First-principles data

formula; space group; system; method; remark; result; measured
Hf2VS2Se4; P-3m1; +1.6% uniaxial strain along [0001]; HSE06+D3(BJ); -; "maximum spin magnetic moment on a single atom 1.316 μ_B; strain-induced change in total energy 0.874 meV/atom; uniaxial normal stress (compression negative) 0.797 GPa"; -
MgV2O4; I41/amd; -; PBEsol+SOC; -; "maximum spin magnetic moment on a single atom 1.580 μ_B; maximum magnitude of the site-projected orbital moment 0.052 μ_B"; ordered moment = 0.7 μB (for V, neutron diffraction)
CsReF6; No. 148; -; DFT-PBEsol; -; maximum spin magnetic moment on a single atom 1.523 μ_B; -
CrAs2Se6; No. 146; +1.6% biaxial strain in the (0001) plane; HSEsol; -; maximum spin magnetic moment on a single atom 3.007 μ_B; -
C6H16CoN10O8; P-1; +3.6% biaxial strain in the (001) plane; r2SCAN+D3(BJ); -; maximum spin magnetic moment on a single atom 2.677 μ_B; -
silver chromium thiophosphate; No. 13; -; DFT-HSE06; not the ground state; maximum spin magnetic moment on a single atom 2.893 μ_B; -
K2PuCl6; No. 12; -; PBEsol+U+D4; -; maximum spin magnetic moment on a single atom 4.008 μ_B; -
H4MnO2Cl2; No. 12; +3% uniaxial strain along [001]; DFT-PBEsol; not the ground state; "maximum spin magnetic moment on a single atom 4.461 μ_B; strain-induced change in total energy 1.105 meV/atom; uniaxial normal stress (compression negative) 0.918 GPa"; -
TaVTi2Se8; No. 2; on the lattice of TaVSn2Se8; DFT-HSE06; -; maximum spin magnetic moment on a single atom 1.935 μ_B; -
VSn4; No. 121; -; DFT (LDA); doubtful; maximum spin magnetic moment on a single atom 0.769 μ_B; -
TiVS4; No. 164; on the lattice of HfVS4; HSE06+D3(BJ); -; maximum spin magnetic moment on a single atom 1.108 μ_B; -
Cs2FeF6; No. 164; spins ferromagnetic; HSE12s; -; maximum spin magnetic moment on a single atom 3.883 μ_B; -
Ba3FeSn2O9; No. 164; at 10 GPa; sX-LDA; -; maximum spin magnetic moment on a single atom 4.403 μ_B; -
SrBiFeNbO6; No. 146; -2.25% biaxial strain in the (0001) plane, other dimensions held; DFT-HSE06; -; "maximum spin magnetic moment on a single atom 3.561 μ_B; strain-induced change in total energy 13.30 meV/atom; average in-plane normal stress (+ tensile, − compressive) -7.509 GPa"; -
CrAsSe4; No. 12; spins up-up-down; DFT (LDA); -; "maximum spin magnetic moment on a single atom 2.098 μ_B; total energy with respect to the solution started from parallel spins 86.98 meV per Cr atom"; -
Sr8RuPtO12; No. 148; -; MS0; -; maximum spin magnetic moment on a single atom 1.486 μ_B; -